DFT results

compound & symmetry & system & theory & remark & calculated band-gap energy [eV] & experiment \\
\hline
ordered SnS1.5Se0.5 & P3m1 & under biaxial strain of -3% in the (11-20) plane & DFT (LDA) & doubtful: the gap is so narrow that the bands may be crossed or inverted & 0.06 & - \\
HfSe2 & - & free-standing 2D crystal & rev-vdW-DF2 & - & 0.56 & - \\
MoSeS & P-3m1 & under biaxial strain of +3.6% in the (0001) plane & GW (G₀W₀@LDA) & doubtful: the step to a band edge, which was taken from another method's bands, may not hold here & 0.89 & MoSeS (Janus 1H monolayer, P3m1): optical gap 1.75 eV (monolayer, 77 K, photoluminescence) \\
ordered In0.5Al0.5Sb & R3m & [11-20]–[0001] shear strain: +6.75% & GW (G₀W₀@PBE) & - & 0.36 & - \\
CdCl2-type CdBr2 & R-3m & - & PBE0@PBE & - & 4.58 & band gap 4.5 eV \\
NbTaSe2Te2 & P-6m2 & - & DFT-PBEsol & - & 0.00 & - \\
TiSi & F-43m & at 12 GPa & DFT-PBE & - & 0.00 & TiSi (Pnma) at ambient pressure: band gap 0 eV (metallic, no gap) \\
LaBr2 & - & free-standing 2D crystal, ε_biax = +2% in plane & r2SCAN+D3(BJ) & - & 0.00 & - \\
HfZrTi2O8 & Cmm2 & +1% uniaxial strain along [100] & DFT-HSE06 & - & 3.89 & - \\
GeBi4Te7 & P-3m1 & at 4 GPa & DFT (LDA) & - & 0.21 & GeBi4Te7 (P-3m1) at ambient pressure: band gap 0.21 eV (powder, temperature dependence of resistivity in the intrinsic region) \\
AlCoTeSe & P3m1 & - & DFT-PBEsol & - & 0.00 & - \\
NbWSi2 & Pmmm & at 3 GPa & revPBE & - & 0.00 & - \\
tausonite (SrTiO3) & - & -0.8% [111] uniaxial strain & GW (G₀W₀@PBE) & - & 3.34 & unstrained SrTiO3 (perovskite, Pm-3m): band gap 3.25 eV (indirect) \\
Pb2NbSnO6 & P4/mmm & at 2.5 GPa & DFT-PBE & - & 0.00 & - \\
ordered Ga0.875Al0.125P0.375As0.625 & Cm & +3% axial strain along [001] at fixed cross-section & HSE06@PBE & - & 1.21 & - \\
HgBr2 & P4_2/nmc & under biaxial strain of -3% in the (001) plane & HSE06@PBE & - & 2.45 & unstrained HgBr2 (Cmc21): band gap 3.6 eV (diffuse reflectance) \\